GeSiO4 [C2], at the lattice parameters of SnSiO4; LDA; computed minimum direct band gap 3.746 eV
NaNbO3 [Pna21], +3% isotropic strain within the (001) plane; PBE; computed minimum direct band gap 2.639 eV [expt.: unstrained NaNbO3 (Pbcm): smallest direct gap = 4.45 eV (295 K, spectroscopic ellipsometry)]
ScBi2GaO6 [R3], -1.5% strain along [0001], no Poisson relaxation; PBEsol; computed minimum direct band gap 3.088 eV
cubic perovskite KCdF3, at 12 GPa; PBEsol; computed minimum direct band gap 5.699 eV